Computed values

Within HSE, Cd3 Pb1 S2 Se2 [P1] (Cm ordered phase, 64% dissimilar pairs) is found to have a computed energy band gap of 2.24 eV.

Within r²SCAN, IrNiAg2Al6 [Amm2] is found to have a heat of formation of -0.29 eV atom⁻¹.

Fe3 Ir1 [P4/mmm] was studied in WC, where its magnetic moment per atom equals 2.16 μB/atom.

Ca2 Ir4 Li1 Si3 [P-4m2] was studied in AM05, where its cell volume per atom equals 16.3 Å³/atom.

B4 Cr1 W1 [P6/mmm] was studied in r²SCAN (remark: doubtful), where its heat of formation equals -0.22 eV atom⁻¹.

Hf1 O2 [Fm-3m] (at the lattice parameters of NpO2) was studied in GGA-PBEsol, where its bulk modulus equals 117 GPa. Experimentally, unstrained Hf1 O2 (PbCl2 type, Pnma) has a bulk modulus of 340 GPa.

Be1 Cu1 Se2 [I-42d] (uniaxially strained by +0.5% along [110]) was studied in WC, where its electronic density of states near the Fermi level (within about 0.2 eV) equals 0.675 states/eV per atom.

Within r²SCAN+D3(BJ), F3 H1 Si1 [P63] (P = 8 GPa) is found to have a computed energy band gap of 9.36 eV.

Cr1 Mo1 N4 Ta2 [P-6m2] was studied in HSE, where its heat of formation equals -0.48 eV atom⁻¹.

Te [Pm-3m] (P = 6 GPa) was studied in GGA-PBEsol, where its cell volume per atom equals 28.8 Å³/atom. Experiment gives Te (P3121) at ambient pressure a volume of 34.00 Å³/atom (diffraction).

Cr2Pd3Pt5 [Pm] (spins ferromagnetic) was studied in r²SCAN, where its heat of formation equals -0.19 eV atom⁻¹.

Within GGA-PBEsol, BaMnSb2O8 [C2/m] (on the lattice of BaMnAs2O8) is found to have a largest local spin magnetic moment μ_spin of 2.642 Bohr magnetons.

Ag3 P1 Se4 [P-43m] was studied in SG4 (remark: without LO-TO splitting), where its highest phonon wavenumber at q = 0 (without LO–TO splitting) equals 355 cm⁻¹.

Within HSE, Cu1 Dy1 O1 Se1 [P4/nmm] (-1.5% isotropic strain within the (100) plane) is found to have a magnetic moment per atom of 1.25 μB/atom.

rock salt GaTe (P = 6 GPa) was studied in WC, where its computed energy band gap equals 0.00 eV. Experiment gives GaTe (C2/m) at ambient pressure a band gap of 1.8 eV (0 K).

Y4SnSbS2 [P2/m] was studied in HSE, where its electronic density of states near the Fermi level (within about 0.2 eV) equals 0.272 states/eV per atom.